Simulation summary

1. (S4)(PF6)2 in C2/m, No. 12, compare: mixture: RPBE volume in RPBE 21.34 Å³ per atom, formation energy in RPBE -1.839 eV per atom
2. GdSn3N5 in Cmcm, No. 63: GGA-PBE formation energy -0.08 eV/atom
3. Cs2MoO4 (caesium molybdate) in P-3m1, No. 164: GGA-PBE volume 25.4 Å³/atom; vs measured: Cs2MoO4 (Pnma): volume = 23.15 Å³/atom (diffraction)
4. Fe2Hf5O12 in P-1: GGA-PBE theoretical band gap 0.00 eV
5. Ta3Nb3Sn2 in R-3, No. 148: GGA-PBE bulk modulus 171 GPa
6. InTaS3I in Pc: r2SCAN+rVV10 formation energy -0.90 eV/atom
7. FeCo2Ni in I-4, No. 82: r²SCAN formation energy 0.00 eV/atom
8. LaOSe in I41/acd, No. 142: r2SCAN+rVV10 theoretical band gap 0.91 eV